| Crystal | Symmetry | System | lab value | Method | Remark | Result |
|---|---|---|---|---|---|---|
| Ru2Ir4CoCu | C222, no. 21 | - | - | GGA-PBEsol | doubtful | net magnetization 0.04 μB per atom |
| SnO2 | I-42d, no. 122 | - | SnO2 (rutile, P42/mnm): bulk modulus = 212.3 GPa | r²SCAN | - | bulk modulus K 13 GPa |
| kesterite-type Cu2ZnSnS4 | - | - | volume = 20.02 Å³/atom (293 K, diffraction) | HSE | - | atomic volume 20.2 Å3/atom |
| Pd8Si2Bi | C2/m, no. 12 | - | - | SevenNet-0 (machine-learned potential) | doubtful: it relaxed to a cell whose proportions differ from the given one's by over 8% | G_Hill 27.84 GPa; Young's modulus E in the Hill approximation 77.41 GPa; ν (Hill average) 0.390; polycrystalline longitudinal elastic wave velocity v_l 3.869 km s⁻¹; isotropic aggregate V_S 1.642 km s⁻¹; Debye temperature Θ_D from the average sound velocity 217.9 K |
| HfNbS4 | C2/m, no. 12 | - | - | LAK | doubtful: it includes the strain energy of another functional's geometry | formation enthalpy -1.46 eV/atom |
| MnCo4Pt | P2/m, no. 10 | - | - | vdW-DF-cx | - | net magnetization 1.72 μB per atom |
| TaNbW2Ru4Co8 | I4mm, no. 107 | - | - | r²SCAN | - | formation enthalpy 0.02 eV/atom |
| W2RuCo | P4/mmm, no. 123 | - | - | GGA-PBEsol | - | elastic stiffness constant C13 236.9 GPa; elastic stiffness constant C33 474.9 GPa; elastic stiffness constant C44 178.3 GPa; ν (Hill average) 0.311 |
| Ag3AlS4 | Pc, no. 7 | - | - | DFT-LDA | - | density of electronic states g(E) within roughly 0.4 eV on either side of the Fermi level 0.579 states/eV per atom |
| C54 TiGe2 | Fddd | -0.5% biaxial strain in the (010) plane | unstrained TiGe2 (Fddd): band gap = 0 eV (metallic, no gap) | HSE | - | theoretical energy gap 0.00 eV |
| UZnGa | P6_3/mmc, no. 194 | - | - | GGA-PBEsol | - | density of electronic states g(E) within roughly 0.2 eV on either side of the Fermi level 1.316 states/eV per atom; electron spin polarization in an energy window around E_F 34.24 %; G_Hill 67.23 GPa; Young's modulus E in the Hill approximation 166.5 GPa; elastic stiffness constant C11 182.4 GPa; elastic stiffness constant C12 79.19 GPa |
| FeSi-type PtAl | - | uniaxial ε_[110] = +1.5%, ε_⊥ = 0 | - | DFT-LDA | - | density of electronic states g(E) within roughly 0.2 eV on either side of the Fermi level 0.214 states/eV per atom |